Computed values

When MoO9W2 (Cmmm) is calculated with GGA-PBE, the arithmetic mean of the Voigt and Reuss shear moduli is 109.8 GPa, the Young's modulus (Voigt–Reuss–Hill average) is 271.6 GPa, the Poisson's ratio (Voigt–Reuss–Hill average) is 0.236, the polycrystalline longitudinal elastic wave velocity v_l is 7.599 km s⁻¹ and the transverse acoustic velocity v_T in polycrystalline form is 4.466 km s⁻¹.
When Cu5Pt (P-3m1) is calculated with MACE-MPA-0 (machine-learned potential), the arithmetic mean of the Voigt and Reuss shear moduli is 58.09 GPa, the Young's modulus (Voigt–Reuss–Hill average) is 154.7 GPa, the second-order elastic constant C11 is 263.1 GPa, the second-order elastic constant C12 is 117.4 GPa, the second-order elastic constant C13 is 92.90 GPa and the second-order elastic constant C33 is 245.4 GPa.
When nitratine (sodium nitrate) (R-3c) is calculated with MACE-MPA-0 (machine-learned potential), the arithmetic mean of the Voigt and Reuss shear moduli is 13.01 GPa, the Young's modulus (Voigt–Reuss–Hill average) is 33.30 GPa, the second-order elastic constant C11 is 50.96 GPa, the second-order elastic constant C12 is 18.00 GPa, the second-order elastic constant C13 is 15.33 GPa and the second-order elastic constant C33 is 33.34 GPa. Experiment gives it a shear modulus of 12 GPa (nitratine, single crystal, 298 K, isotropic average), a C11 of 56.8 GPa (by ultrasonic pulse echo, on a single crystal), a C12 of 21 GPa (by ultrasonic pulse echo, on a single crystal), a C13 of 19.3 GPa (nitratine, single crystal, 298 K) and a C33 of 37.4 GPa (soda niter, single crystal, 298 K).
We ran rSCAN on AlN (Fm-3m) and found that its arithmetic mean of the Voigt and Reuss shear moduli is 241.0 GPa, its Young's modulus (Voigt–Reuss–Hill average) is 561.7 GPa, its second-order elastic constant C11 is 474.6 GPa, its second-order elastic constant C12 is 182.4 GPa and its second-order elastic constant C44 is 337.1 GPa. In the lab, AlN (P63mc) shows a shear modulus of 127 GPa (typical polycrystalline ceramic, density 3.23 g/cm3). In the lab, AlN (hexagonal, P63mc) shows a Young's modulus of 308 GPa (ceramic).
We ran GGA-PBE on AlO6ScY2 (P-6m2) (cell parameters taken from ScIn2AlO6) and found that its arithmetic mean of the Voigt and Reuss shear moduli is 78.11 GPa, its Young's modulus (Voigt–Reuss–Hill average) is 207.2 GPa, its second-order elastic constant C11 is 308.0 GPa, its second-order elastic constant C12 is 180.8 GPa and its second-order elastic constant C13 is 134.8 GPa.
When GeSe4Sn (P-3m1) is calculated with DFT-LDA (remark: doubtful: it relaxed to a cell whose proportions differ from the given one's by over 8%), the arithmetic mean of the Voigt and Reuss shear moduli is 15.63 GPa, the Young's modulus (Voigt–Reuss–Hill average) is 42.46 GPa, the second-order elastic constant C11 is 110.1 GPa, the second-order elastic constant C12 is 43.50 GPa, the second-order elastic constant C13 is 46.13 GPa and the second-order elastic constant C33 is 41.41 GPa.
We ran PET-OMat-S (machine-learned potential) on Si3Sn (Cmcm) (cell parameters taken from GeSi3) and found that its arithmetic mean of the Voigt and Reuss shear moduli is 40.52 GPa, its Young's modulus (Voigt–Reuss–Hill average) is 108.6 GPa, its Poisson's ratio (Voigt–Reuss–Hill average) is 0.341, its polycrystalline longitudinal elastic wave velocity v_l is 6.483 km s⁻¹, its transverse acoustic velocity v_T in polycrystalline form is 3.188 km s⁻¹ and its θ_D^el is 385.4 K.
We ran GGA-PBE on Ge3Si2Sn (Cm) and found that its arithmetic mean of the Voigt and Reuss shear moduli is 43.70 GPa and its Young's modulus (Voigt–Reuss–Hill average) is 105.8 GPa.
When Sr (Im-3m) is calculated with PET-OMAD-S (machine-learned potential), the arithmetic mean of the Voigt and Reuss shear moduli is 8.05 GPa, the Young's modulus (Voigt–Reuss–Hill average) is 19.62 GPa, the structural energy difference ΔE relative to the fcc phase is 5.16 meV/atom and the Poisson's ratio (Voigt–Reuss–Hill average) is 0.218. Experimentally, Sr (Fm-3m) has a Young's modulus of 15.7 GPa and a Poisson's ratio of 0.284. Experimentally, Sr (α (A1), Fm-3m) has a shear modulus of 6.03 GPa (298 K).
When MoN2Zr (P-3m1) is calculated with PET-MAD-S 1.6 (machine-learned potential), the arithmetic mean of the Voigt and Reuss shear moduli is 146.9 GPa, the Young's modulus (Voigt–Reuss–Hill average) is 371.2 GPa, the second-order elastic constant C11 is 379.5 GPa, the second-order elastic constant C12 is 130.4 GPa, the second-order elastic constant C13 is 222.7 GPa and the second-order elastic constant C33 is 531.3 GPa.
When boron nitride (P6_3/mmc) is calculated with rVV10, the arithmetic mean of the Voigt and Reuss shear moduli is 89.92 GPa, the Young's modulus (Voigt–Reuss–Hill average) is 220.6 GPa, the second-order elastic constant C11 is 859.1 GPa, the second-order elastic constant C12 is 189.7 GPa and the second-order elastic constant C13 is -3.06 GPa. As measured, it has a Young's modulus of 85.495 GPa (hexagonal, ceramic, 298 K, hot-pressed, parallel to pressing), a C11 of 830 GPa (hexagonal, highly oriented pyrolytic) and a C12 of 169 GPa (single crystal, 300 K). As measured, BN (cubic, F-43m) has a shear modulus of 409 GPa.
We ran MACE-MPA-0 (machine-learned potential) on LiCaCu4 (Cmmm) and found that its arithmetic mean of the Voigt and Reuss shear moduli is 28.42 GPa, its Young's modulus (Voigt–Reuss–Hill average) is 72.68 GPa, its Poisson's ratio (Voigt–Reuss–Hill average) is 0.279, its polycrystalline longitudinal elastic wave velocity v_l is 4.232 km s⁻¹, its transverse acoustic velocity v_T in polycrystalline form is 2.344 km s⁻¹ and its θ_D^el is 307.8 K.
When As2CaCd2 (P-3m1) is calculated with GGA-PBE, the arithmetic mean of the Voigt and Reuss shear moduli is 28.97 GPa, the Young's modulus (Voigt–Reuss–Hill average) is 72.77 GPa, the second-order elastic constant C11 is 98.10 GPa, the second-order elastic constant C12 is 33.95 GPa and the second-order elastic constant C13 is 27.16 GPa.
We ran PET-OMat-S (machine-learned potential) on RuV (Pm-3m) (cell parameters taken from VFe) and found that its arithmetic mean of the Voigt and Reuss shear moduli is 122.6 GPa, its Young's modulus (Voigt–Reuss–Hill average) is 335.8 GPa, its second-order elastic constant C11 is 552.5 GPa, its second-order elastic constant C12 is 365.6 GPa, its second-order elastic constant C44 is 147.2 GPa and its Poisson's ratio (Voigt–Reuss–Hill average) is 0.369.
When bcc iron is calculated with SevenNet-0 (machine-learned potential), the arithmetic mean of the Voigt and Reuss shear moduli is 55.55 GPa, the Young's modulus (Voigt–Reuss–Hill average) is 139.6 GPa, the second-order elastic constant C11 is 120.8 GPa, the second-order elastic constant C12 is 83.13 GPa and the second-order elastic constant C44 is 110.1 GPa. Experiment gives Fe (Im-3m) a shear modulus of 81.6 GPa (bcc), a Young's modulus of 210 GPa (welded), a C11 of 231.4 GPa (α, single crystal), a C12 of 140 GPa (α, 298 K) and a C44 of 116 GPa (α, 298 K).
When MoWTe4 (P-6m2) is calculated with rVV10, the arithmetic mean of the Voigt and Reuss shear moduli is 27.68 GPa, the Young's modulus (Voigt–Reuss–Hill average) is 67.63 GPa, the second-order elastic constant C11 is 117.2 GPa, the second-order elastic constant C12 is 28.79 GPa and the second-order elastic constant C13 is 14.23 GPa.